First-principles data

We ran SevenNet-0 (machine-learned potential) on ordered Cs1.5K0.5PbO3 (Pm, no. 6) and found that its ω_max(Γ) of the simulation cell is 538.6 1/cm.
When the (1 1 0) facet of PbGe (lead germanide) (F-43m, no. 216) (film thickness 4.5 Å) is calculated with PET-OMAD-S (machine-learned potential), the surface energy per unit area is 0.5 J m⁻².
When a neutral Se-on-Sn antisite in HfSnSSe3 (P3m1) (24-atom cell) is calculated with r2SCAN+D3(BJ), the calculated maximum gap around the Fermi energy is 0.663 eV and the calculated ε(lowest unoccupied) − ε(highest occupied) is 0.663 eV.
When a W substitutional on Nb (W_Nb) (site 2 of 2) in Ta2NbVN4 (tantalum niobium vanadium nitride) (P3m1, no. 156) (W doping level: 25%) is calculated with PBEsol, the density of electronic states g(E) within roughly 0.4 eV on either side of the Fermi level is 0.306 states/eV per atom.
We ran PBE on a Pb substitutional on Ti (Pb_Ti) in Ti-Ta-Mo compound TiTaMo6 (P4/mmm, no. 123) (substituted fraction x = 1/4) and found that its density of electronic states g(E) within roughly 0.4 eV on either side of the Fermi level is 0.704 states/eV per atom.
We ran GFN1-xTB (tight binding) on a S substitutional on P (S_P) in B2PN (P-4m2, no. 115) (S doping level: 25%) and found that its calculated maximum gap around the Fermi energy is 2.395 eV and its calculated ε(lowest unoccupied) − ε(highest occupied) is 0.000 eV.
We ran vdW-DF-cx on Ba3SiO5 (I4/mcm) and found that its calculated band gap is 3.4 eV.
We ran PBE on NiPt2Pd3Si3 (nickel platinum palladium silicide) (Amm2, no. 38) (remark: doubtful: it includes the strain energy of another functional's geometry) and found that its energy of mixing ΔE_mix (reference states: PtPdSi and NiPdSi, both in space group Amm2) is -27.39 meV atom⁻¹.
When the (1 1 0) facet of Co-Cu-Al compound CoCuAl2 (P4/mmm, no. 123) (film thickness 8.0 Å) is calculated with rev-vdW-DF2, the magnetization M is 0.0 μB/atom.
When the (001) surface of EuTe (Fm-3m) (9.6 Å film) is calculated with LDA (remark: doubtful: it includes the strain energy of another functional's geometry), the surface energy per unit area is 0.5 J m⁻².
We ran PET-OMAD-S (machine-learned potential) on the Nb-Mo compound NbMo2 (P-3m1, no. 164) and found that its average volume per atom is 16 A^3/atom.
We ran LDA on a two-dimensional structure of Sb2Se3 (Pnma, no. 62) (2 monolayers) and found that its valence band maximum below the vacuum level is 5.0 eV. Measurements on Sb2Se3 (orthorhombic, Pbnm setting, Pnma) find an ionisation energy of 5.13 eV ((100) face, XPS valence band edge and secondary electron cut-off).
We ran PBEsol on the (1 0 0) facet of Na3VO4 (sodium vanadium oxide) (I-42m, no. 121) (film thickness 12.5 Å) and found that its average nearest-neighbor distance is 1.912 Å, its distance between the top and bottom atomic planes of the slab is 11.72 Å and its minimum nearest-neighbour distance is 1.697 Å.
When a Hf substitutional on Ta (Hf_Ta) in TaNbO5 (tantalum niobium oxide) (Pmc2_1, no. 26) (substituted fraction x = 1/4) is calculated with BLYP (remark: doubtful: it includes the strain energy of another functional's geometry), the substitution energy is 0.6 eV.
When the (111) surface of vacancy-ordered double perovskite Rb2TeCl6 (Fm-3m) (12.2 Å film) is calculated with HSE06@PBE, the electron affinity is 3.2 eV.
We ran PBE on the (100) surface of AgCuIn4 (I422) (13.7 Å film) (remark: doubtful) and found that its surface energy per unit area is 0.5 J m⁻².
When Sn3PbSe2S2 (P4/mmm, no. 123) is calculated with r2SCAN, the formation energy from the elements is -0.4 eV/atom.
We ran LDA on Cu2ZnGeSe4 (I-4) and found that its Hill shear modulus is 32.01 GPa, its modulus of elasticity (Hill average) is 84.34 GPa, its single-crystal elastic constant C11 is 103.9 GPa, its single-crystal elastic constant C12 is 63.73 GPa and its single-crystal elastic constant C13 is 63.69 GPa.
We ran r2SCAN on PbCdS2 (lead cadmium sulfide) (P4/mmm, no. 123) and found that its density of electronic states g(E) within roughly 0.4 eV on either side of the Fermi level is 0.106 states/eV per atom.
We ran PBEsol on Ga substituting for Al in zinc-blende AlP (F-43m) (1 in 16) (remark: doubtful: it includes the strain energy of another functional's geometry) and found that its substitution energy is 0.4 eV.
When the (1 0 0) facet of Pd2GaSb (palladium gallium antimonide) (Pmn2_1, no. 31) (film thickness 7.5 Å) is calculated with revPBE (remark: doubtful: it includes the strain energy of another functional's geometry), the surface energy per unit area is 0.8 J m⁻².
We ran HSE06@PBE on the (001) surface of rock-salt PbTe (Fm-3m) (9.7 Å film) and found that its electron affinity is 3.6 eV. In experiments on PbTe (Fm-3m), the electron affinity is 4.6 eV.
We ran r2SCAN on a Tl substitutional on Mg (Tl_Mg) in ordered KMg0.5Zn0.5F3 (Fm-3m, no. 225) (Tl doping level: 25%) and found that its unit-cell edge length a is 8.193 Å, its mean dopant–neighbour distance over the 6 closest atoms is 2.282 Å and its relative change in volume per atom is 6.346 %.
We ran PBE+D3(BJ) on the Na-Tl compound NaTl (Pm-3m, no. 221) and found that its density of electronic states g(E) within roughly 0.2 eV on either side of the Fermi level is 0.535 states/eV per atom and its average v_F is 9.717 10⁵ m/s.
When the (10-10) facet of CoTe (cobalt telluride) (P6_3/mmc, no. 194) (film thickness 13.3 Å) is calculated with PBEsol, the surface energy per unit area is 0.7 J m⁻².
When the Ag-Pb compound AgPb4 (Ccce, no. 68) is calculated with PBE+D3(BJ), the density of electronic states g(E) within roughly 0.4 eV on either side of the Fermi level is 0.463 states/eV per atom and the ω_max(Γ) of the simulation cell is 130.1 1/cm.
When a N substitutional on O (N_O) (3-fold site) in ZrGeO4 (F222, no. 22) (at a (110) biaxial strain of +1.5% (ordered structure's axes), site fraction 1/20) is calculated with PBE, the calculated maximum gap around the Fermi energy is 2.686 eV and the calculated ε(lowest unoccupied) − ε(highest occupied) is 0.322 eV.
When La2SSe2 (P-6m2, no. 187) is calculated with PBE, the bulk modulus B_0 is 48 GPa.
When chalcopyrite LiInSe2 is calculated with HSE06@PBE, the calculated band gap is 2.5 eV. In the lab, LiInSe2 (Pna21) shows a band gap of 2.86 eV.
When In6AlGaP8 (Pm) is calculated with PBE+D4, the orientationally averaged effective hole mass (harmonic average) is 0.169 m₀.
We ran PBEsol on the (1 1 0) facet of vacancy-ordered double perovskite Cs2PtBr6 (film thickness 7.5 Å) and found that its valence band maximum below the vacuum level is 6.4 eV.
When Al4B4As5PSb2 (P1) is calculated with SevenNet-0 (machine-learned potential), the Hill shear modulus is 30.83 GPa, the modulus of elasticity (Hill average) is 82.28 GPa, the ω_max(Γ) of the simulation cell is 609.3 1/cm and the energy of mixing ΔE_mix (reference states: Al2B2As3Sb and Al2B2P3Sb, both in space group Cm) is 4.709 meV atom⁻¹.